How well do first-principles methods describe RbGa3P6O20 (C2221)?

Volume: experiment: 13.16 Å³/atom (298 K, diffraction) | calculated: DFT-r2SCAN 13.21 Å³/atom